| Formula | Symmetry | System | Functional | Remark | Volume [Å³/atom] | measured |
|---|---|---|---|---|---|---|
| Ag2AsOF5 | Imm2, orthorhombic | +2% equibiaxial strain in (001) | DFT-PBEsol | - | 17.5 | - |
| SrLaGaO4 | I4mm | - | TPSS | - | 13.4 | - |
| GaCo4Mn3 | P4/mmm, tetragonal | - | DFT-r2SCAN | - | 11.5 | - |
| NiRu3 | Pmm2, orthorhombic | -0.75% equibiaxial strain in (001) | DFT-r2SCAN | - | 12.8 | - |
| HgZnSSe | R3m | - | DFT-r2SCAN | - | 24.3 | - |
| PPbF7 | P-1, triclinic | - | DFT (LDA) | - | 11.6 | - |
| sulfurous anhydride | P21, monoclinic | - | r2SCAN+D3(BJ) | - | 17.3 | SO2 (Aea2): volume 18.45 Å³/atom (143 K, diffraction) |
| C4H12F4O2S2Sn2 | P-1 | at 3 GPa | r2SCAN+D3(BJ) | - | 9.9 | C4H12F4O2S2Sn2 (P-1) at ambient pressure: volume 11.90 Å³/atom (100 K, diffraction) |
| ScCsS2 | P63/mmc, hexagonal | at 0.5 gigapascals | vdW-DF3-opt2 | - | 24.9 | - |
| Ga3Co4Ge | P4/mmm, tetragonal | at 10 gigapascals | DFT-PBEsol | - | 11.1 | - |
| AlSrGeH | P3m1, trigonal | - | DFT (LDA) | - | 18.2 | - |
| Ba4SrCaN2Bi2 | Cmmm | - | AM05 | - | 30.9 | - |
| Ni8Co2Ir | C2/m, monoclinic | -1% strain applied along the [010] axis | PET-OMat-S (machine-learned potential) | - | 11.2 | - |
| In3BP3As | P3m1, trigonal | - | MACE-MPA-0 (machine-learned potential) | - | 23.8 | - |
| AlBaBr6 | Fm-3m, cubic | at 1.5 gigapascals | DFT-r2SCAN | - | 42.3 | - |
| Ac2SeH4 | R-3m, rhombohedral | - | DFT-r2SCAN | - | 17.4 | - |
| Sn2VTi5O2 | Amm2, orthorhombic | at 9 gigapascals | PET-OMat-S (machine-learned potential) | doubtful: it relaxed to a cell whose proportions differ from the given one's by over 8% | 14.2 | - |
| In6AsS4 | Cmcm, orthorhombic | - | DFT-PBEsol | - | 24.8 | - |
| TbOF | Cmme, orthorhombic | - | DFT-PBEsol | - | 11.8 | - |
| BaSrS2O8 | P-3m1 | - | DFT-r2SCAN | - | 16.9 | - |
| Cu3Pt2CoMn2 | Amm2, orthorhombic | - | DFT-r2SCAN | - | 13.3 | - |
| Bi2SnZn | Pmmn, orthorhombic | +1% strain applied along the [001] axis | MACE-MPA-0 (machine-learned potential) | - | 28.3 | - |
| Mn6LuSe8 | Fm-3m, cubic | - | DFT-r2SCAN | not the ground state | 30.9 | - |
| CaY3Al8 | R3m | - | MACE-MPA-0 (machine-learned potential) | - | 20.5 | - |
| Zn2CdO3 | P3m1, trigonal | +1.5% equibiaxial strain in (10-10) | DFT-PBEsol | - | 13.2 | - |
| Ni2SSe | P-4m2 | - | DFT-PBEsol | - | 16.7 | - |
| KNaLiCu3P2 | R3m | - | vdW-DF-cx | - | 18.3 | - |
| WIr2Co | P4/mmm | - | SG4 | - | 13.4 | - |
| NbIr | P4/mmm | - | PET-OMat-S (machine-learned potential) | - | 16.2 | volume 15.66 Å³/atom (diffraction) |
| SrGeBr6 | Fm-3m | - | PBEsol+D3(BJ)-ATM | - | 39.5 | - |
| pyrite-type GeN2 | Pa-3 | -3% uniaxial strain along [111] | DFT-PBEsol | - | 8.4 | - |
| Cu9Cd2Ge | P4/mmm | - | WC | - | 13.0 | - |